Calculated properties

Y<sub>2</sub>B<sub>4</sub>C [Pbam]; r2SCAN; volume 11 Å³/atom
Cr<sub>2</sub>C [Pnnm]; r2SCAN; volume 11 Å³/atom
Sn<sub>6</sub>GaTe<sub>8</sub> [R-3]; r2SCAN+rVV10; volume 33 Å³/atom
perovskite CrCaO<sub>3</sub>; r2SCAN+U; volume 10 Å³/atom
CuY<sub>2</sub>S [Cmcm]; r2SCAN; volume 22 Å³/atom
Ti2C [Fd-3m]; r2SCAN; volume 13 Å³/atom
SnRbTe<sub>2</sub> [I4/mcm]; r2SCAN; volume 38 Å³/atom
MgFeGaO4 [P4122]; r2SCAN; volume 10 Å³/atom
Ag2MgGeTe4 [I-42m]; r2SCAN+rVV10; volume 31 Å³/atom
Al<sub>14</sub>Mg<sub>3</sub>O<sub>24</sub> [Cm]; HSE06; volume 9 Å³/atom
Zr<sub>8</sub>Ge<sub>7</sub>OsO<sub>32</sub> [C2]; r2SCAN; volume 11 Å³/atom
Zn<sub>7</sub>ReLa<sub>8</sub>C<sub>8</sub> [Cm]; r2SCAN; volume 20 Å³/atom
V<sub>3</sub>FeZn<sub>2</sub>O<sub>11</sub> [P-1]; r2SCAN+U; volume 12 Å³/atom
M'-type TaYO<sub>4</sub>; r2SCAN; volume 12 Å³/atom [experimental value: volume 12.21 Å³/atom (diffraction)]
GaMnGe [Immm]; r2SCAN; volume 16 Å³/atom
TbSeO<sub>3</sub>F [P2<sub>1</sub>/m]; r2SCAN; volume 17 Å³/atom
AgIn15As16 [I-43m]; r2SCAN+rVV10; volume 28 Å³/atom
LaMg5Ni2 [Immm]; r2SCAN; volume 21 Å³/atom
Al2Si2O7 [C2/c]; HSE06; volume 11 Å³/atom
Be<sub>2</sub>ZnBaO<sub>4</sub> [P-62c]; r2SCAN; volume 12 Å³/atom
Ni<sub>16</sub>Ti<sub>6</sub>Ge<sub>7</sub> [Fm-3m]; LDA; volume 12 Å³/atom
TiCuNaS<sub>3</sub> [Pnma]; r2SCAN+rVV10; volume 18 Å³/atom
SnAlTi<sub>6</sub> [P-6m2]; r2SCAN; volume 17 Å³/atom
SmSI-type HfNCl; optB86b-vdW; volume 17 Å³/atom